We ran r²SCAN+rVV10 on HfSe₂S in P2₁/m, monoclinic and found that its net magnetization is 0.00 Bohr magnetons per atom.
We ran r2SCAN on the (10-14) surface plane of calcite-type InBO₃ and found that its surface energy per unit area is 0.92 J/m².
We ran HSE06 on SnTl₂As₂S₆ in P-3, trigonal and found that its calculated VBM–CBM gap is 1.67 eV. In experiments on SnTl2As2S6 (P-3), the optical gap is 1.68 eV (at an unstated temperature, by diffuse reflectance).
We ran PBEsol on CoNbB₂ in Pnma, orthorhombic and found that its calculated VBM–CBM gap is 0.00 eV.